Calculated properties

Within MACE-MPA-0 (machine-learned potential), GdInGa2O6 [Cm] is found to have a polycrystalline shear modulus in the Voigt-Reuss-Hill approximation of 45.65 GPa, an isotropic Young's modulus in the Voigt–Reuss–Hill (VRH) scheme of 120.4 GPa, a polycrystalline Poisson's ratio ν (Hill average) of 0.318, a longitudinal sound velocity vl (polycrystalline) of 5.140 km/s, a transverse elastic wave velocity in the polycrystal of 2.654 km/s and a Debye temperature (elastic) of 376.2 K.
hexagonal LuGaO₃ (lutetium gallium oxide) [P6₃/mmc, #194] was studied in SevenNet-l3i5 (machine-learned potential), where its E_form equals -2.78 eV atom⁻¹.
Ta2NbC3 [I4/mmm] was studied in GGA-PBEsol, where its cell volume per atom equals 11.0 Å³ per atom.
As measured, Ni2V (Immm) has a = 2.559, b = 3.549, c = 7.641 Å (diffraction, on the paper's own axes). Within GGA-PBEsol, Pt2Mo-type Ni₂V [Immm, #71] (uniaxially strained by +1.5% along [100]) is found to have a lattice constant a of 2.535 Å, a lattice parameter b of 3.477 Å, a unit-cell edge length c of 7.519 Å, a crystal density of 8.438 g cm⁻³, a mean nearest-neighbor separation of 2.486 Å and a shortest bond length from V to its first coordination sphere of 2.493 Å.
In the lab, unstrained CSi (27R, R3m) shows a = 3.079, c = 67.996 Å and a density of 3.21 g/cm³. 27R-CSi (uniaxially strained by -1.6% along [11̄00]) was studied in GGA-PBEsol, where its lattice constant a equals 3.046 Å, its unit-cell edge length c equals 68.12 Å, its crystal density equals 3.252 g cm⁻³, its mean nearest-neighbor separation equals 1.870 Å, its shortest bond length from Si to its first coordination sphere equals 1.870 Å and its largest Si–ligand distance in the first coordination shell equals 1.894 Å.
Within PBE+D3(BJ), hexagonal HfMoS₄ (hafnium molybdenum sulfide) [P6̄m2, #187] is found to have a lowest zone-center optical phonon frequency (negative if imaginary) of 24.43 cm-1.
hexagonal ZrRuB (zirconium ruthenium boride) [P6̄2m, #189] was studied in GGA-PBE, where its average DOS within approximately ±0.2 eV of the Fermi level equals 0.265 states/eV per atom.
In experiments on unstrained BrNa (Fm-3m), the density is 3.213 g/cm³ (273 K). In experiments on unstrained BrNa (cubic, Fm-3m), a = 5.96 Å (single crystal). rock-salt BrNa ((111) in-plane biaxial strain of +0.75%) was studied in GGA-PBE, where its lattice constant a equals 6.040 Å, its crystal density equals 3.102 g cm⁻³, its mean nearest-neighbor separation equals 3.020 Å, its shortest bond length from Na to its first coordination sphere equals 3.020 Å, its largest Na–ligand distance in the first coordination shell equals 3.020 Å and its lattice strain Δd/d0 of the (111) planes equals -0.623 %.